compound & space group & system & functional & remark & result & measured \\
\hline
MgCdO$_2$ & R3m & at a pressure of 2 GPa & PBEsol0 & - & calculated band gap 2.8 eV & - \\
Ta$_2$Nb$_2$AsN$_3$ & Pmm2 & (001) biaxial strain, ε$_∥$ = +1.6%, ε$_⊥$ = 0 & PBEsol & without LO-TO splitting & highest zone-center phonon frequency 527 cm-1 & - \\
B19 WIr & Pmma & - & HSE06 & without LO-TO splitting & highest zone-center phonon frequency 189 cm-1 & - \\
In2AlP2Sb & P3m1 & - & vdW-DF-cx & - & volume 27 Å³/atom & - \\
K2InH5 & P4/mmm & - & vdW-DF3-opt1 & - & elastic constant C13 10.11 GPa; elastic constant C33 64.00 GPa; elastic constant C44 10.82 GPa; Poisson's ratio (Hill average) 0.252; longitudinal speed of sound in a polycrystal 3.716 km/s; transverse speed of sound in a polycrystal 2.139 km/s & - \\
Ti$_2$NAs & P6$_3$/mmc & same cell size and shape as Ti$_2$NP & LDA & - & density of states within about 0.2 eV of the Fermi level 0.322 states/eV per atom & - \\
LaZn3Si & P4mm & - & r²SCAN & - & formation energy -0.4 eV/atom & - \\
CsZnAs & P$\bar{6}$m2 & - & PBEsol & - & bulk modulus 34 GPa & - \\
CsBaIrH$_6$ & F$\bar{4}$3m & - & PET-OMat-S+D3(BJ) (machine-learned potential) & - & formation energy -0.5 eV/atom & - \\
CsPbBr$_3$ & I4/mcm & -0.8% biaxial strain parallel to (110) & PBEsol & - & mean electronic relative permittivity 4.704; long-wavelength refractive index (mean over directions) 2.169 & - \\
MnP-type PtGe & - & (100) biaxial strain, ε$_∥$ = +1.5%, ε$_⊥$ = 0 & r²SCAN & - & lowest optical phonon at the zone centre (negative if imaginary) 28.10 cm⁻¹ & - \\
TiCo2Sn & I4/mmm & - & PET-OMat-S (machine-learned potential) & - & volume 14 Å³/atom & TiCo2Sn (Fm-3m): volume = 13.91 Å³/atom (diffraction) \\